{"formula": "CrTiZrN3", "sg": "P3m1", "case": "using the ZrTiMoN3 cell parameters", "xc": "GGA-PBEsol", "net magnetic moment [μB/atom]": 0.4}
{"formula": "Gd3Ni6Al2", "sg": "Im-3m", "xc": "PBE+U", "net magnetic moment [μB/atom]": 2.0}
{"formula": "CoCl2", "case": "sheet, +1.2% biaxial strain in its plane", "xc": "LDA", "net magnetic moment [μB/atom]": 1.0}
{"formula": "NiCu2Se3", "sg": "P-6m2", "xc": "PBE+rVV10L", "net magnetic moment [μB/atom]": 0.1}
{"formula": "PdCo3Fe4", "sg": "P4/mmm", "case": "P4/mmm-ordered, unlike-pair fraction 50%", "xc": "GGA-PBEsol", "net magnetic moment [μB/atom]": 2.0}
{"formula": "Pt3Mn4Si", "sg": "C2", "xc": "GGA-PBE", "net magnetic moment [μB/atom]": 0.0}
{"formula": "Fe8Co7Ni", "sg": "P4/mmm", "case": "+2% biaxial strain in the (001) plane", "xc": "GGA-PBE", "net magnetic moment [μB/atom]": 2.2}
{"formula": "C14 Fe2Hf", "case": "using the TiFe2 cell parameters", "xc": "SCAN", "net magnetic moment [μB/atom]": 1.1, "observed": "unstrained Fe2Hf (Fd-3m): net moment = 1.12 μB/atom (at 4.2 K)"}
{"formula": "nickel phosphorus trisulfide", "sg": "C2/m", "case": "[010] axis strained uniaxially by +1.2%", "xc": "PBE+D3(BJ)", "remark": "not the ground state", "net magnetic moment [μB/atom]": 0.4}
{"formula": "barium iron niobate", "sg": "P4/mmm", "case": "biaxially strained by +2.4% in the (001) plane", "xc": "vdW-DF-C09", "net magnetic moment [μB/atom]": 0.4}
{"formula": "Ge2MoCrTe6", "case": "2D slab, uniaxial strain εyy = +0.5%, y in-plane and ⊥ shortest lattice vector", "xc": "rVV10", "net magnetic moment [μB/atom]": 0.6}
{"formula": "Bi2AlFeO6", "sg": "R3", "case": "-1.5% uniaxial strain along [0001]", "xc": "mBJ", "remark": "not the ground state", "net magnetic moment [μB/atom]": 0.5}
{"formula": "ScBiMn2O6", "sg": "R3", "xc": "RPBE", "net magnetic moment [μB/atom]": 0.8}
{"formula": "CrLi5Ge2O8", "sg": "C2", "xc": "PBE+U", "net magnetic moment [μB/atom]": 0.2}
{"formula": "MgMn3Te4", "sg": "P-4m2", "xc": "r²SCAN", "net magnetic moment [μB/atom]": 0.0}
{"formula": "Fe6NbGe6", "sg": "P6/mmm", "case": "shear strain of +1.5% between the [1-100] and [0001] directions", "xc": "GGA-PBE", "net magnetic moment [μB/atom]": 0.9}
{"formula": "Al5NiCo4", "sg": "P4/m", "case": "biaxially strained by -3.6% in the (001) plane", "xc": "GGA-PBEsol", "net magnetic moment [μB/atom]": 0.0}
{"formula": "Sr2TiCoO6", "sg": "P4/mmm", "xc": "TPSS", "net magnetic moment [μB/atom]": 0.1}
{"formula": "MnB2ZrO6", "sg": "R-3", "xc": "GGA-PBEsol", "net magnetic moment [μB/atom]": 0.5}
{"formula": "MnCuRbS2", "sg": "I-4m2", "xc": "vdW-DF-cx", "net magnetic moment [μB/atom]": 0.0}
{"formula": "CrNb3Ti2N6", "sg": "P3m1", "xc": "r²SCAN", "net magnetic moment [μB/atom]": 0.2}
{"formula": "CrNiAs", "sg": "P-62m", "case": "-3.6% biaxial strain in the (0001) plane", "xc": "GGA-PBEsol", "net magnetic moment [μB/atom]": 0.9, "observed": "CrNiAs (P-62m): net moment = 0.37 μB/atom (at 4.2 K, from magnetisation, by an Arrott plot, on a polycrystal)"}
{"formula": "tetrataenite (FeNi)", "case": "biaxially strained by -1% in the (001) plane", "xc": "GGA-PBEsol", "net magnetic moment [μB/atom]": 1.6, "observed": "unstrained Fe0.5Ni0.5 (alloy, Fm-3m): saturation moment per atom = 1.56 μB (single crystal, 300 K, disordered, volume magnetization)"}
{"formula": "spinel manganese dioxide", "case": "biaxially strained by -2.25% in the (001) plane", "xc": "PW91", "net magnetic moment [μB/atom]": 1.0}